## SrIrO6I (P312)
BLYP results
volume: 16.1 Å³/atom

## Pt5AuIn2 (I4/mmm)
optB88-vdW results
volume: 17.0 Å³/atom

## titanium platinum phosphide TiPt5P (P4/mmm, No. 123), same cell size and shape as ScPt5P
r2SCAN results
mean distance to the nearest neighbour: 2.567 Å
mean distance from the Ti site to its 12 nearest neighbours: 2.803 Å

## BeZn3S4 (I-42m)
PET-OMAD-S (machine-learned potential) results
lowest optical phonon at the zone centre (negative if imaginary): 101.3 cm⁻¹

## Co-Ti-Mn compound Co4Ti3Mn (Im-3m, No. 229)
r2SCAN results
density of states within about 0.2 eV of the Fermi level: 0.591 states/eV per atom
spin polarisation near the Fermi level: 76.09 %
largest spin moment on one atom: 3.487 μB

## BaAsO3 (Fm-3m, No. 225)
PBEsol results
remark: without LO-TO splitting
highest zone-center phonon frequency: 555 cm-1

## Ag2ZnSiO4 (Pc, No. 7), +0.5% axial strain in the [001] direction
HSE12 results
volume: 13.1 Å³/atom
lab value: unstrained Ag2ZnSiO4 (Pc): volume = 12.98 Å³/atom (diffraction)

## Cd2HgZnTe3S (Pmm2, No. 25)
r2SCAN results
hole mass (harmonic mean over directions): 0.462 m_e
highest zone-centre vibration of the computed cell: 254.3 cm⁻¹

## Nb-Au compound Nb4Au (C2/m, No. 12)
MACE-MPA-0 (machine-learned potential) results
remark: without LO-TO splitting
highest zone-center phonon frequency: 202 cm-1

## Ti-Ag compound Ti5Ag3 (P-4m2, No. 115)
PBEsol results
net magnetic moment: 0.14 μB/atom

## MgNiO2 (I41/amd)
rigid-ion Morse (force field) results
remark: not the ground state
lowest optical phonon at the zone centre (negative if imaginary): 187.6 cm⁻¹

## Zr-Al compound Zr2Al3 (P4/m, No. 83)
LDA results
formation energy: -0.52 eV/atom
lab value: Zr2Al3 (Fdd2): formation enthalpy = -270 kJ/mol (Knudsen effusion)

## Ti-Co-Ag-Cu compound TiCoAgCu (F-43m, No. 216)
PBEsol results
density of states within about 0.2 eV of the Fermi level: 0.762 states/eV per atom
mean Fermi velocity: 3.208 10⁵ m/s
spin polarisation near the Fermi level: 9.80 %
largest spin moment on one atom: 0.770 μB

## orthorhombic-II HfO2, -1% axial strain in the [010] direction
PBEsol results
static dielectric constant: 25.3
lab value: HfO2 (phase not stated): static permittivity = 25 (gate dielectric)

## Cu3AsSe3S (R3m, No. 160)
PBEsol results
lowest optical phonon at the zone centre (negative if imaginary): 60.37 cm⁻¹

## InFeB2O6 (R-3, No. 148)
r2SCAN+SOC results
remark: not the ground state
net magnetic moment: 0.50 μB/atom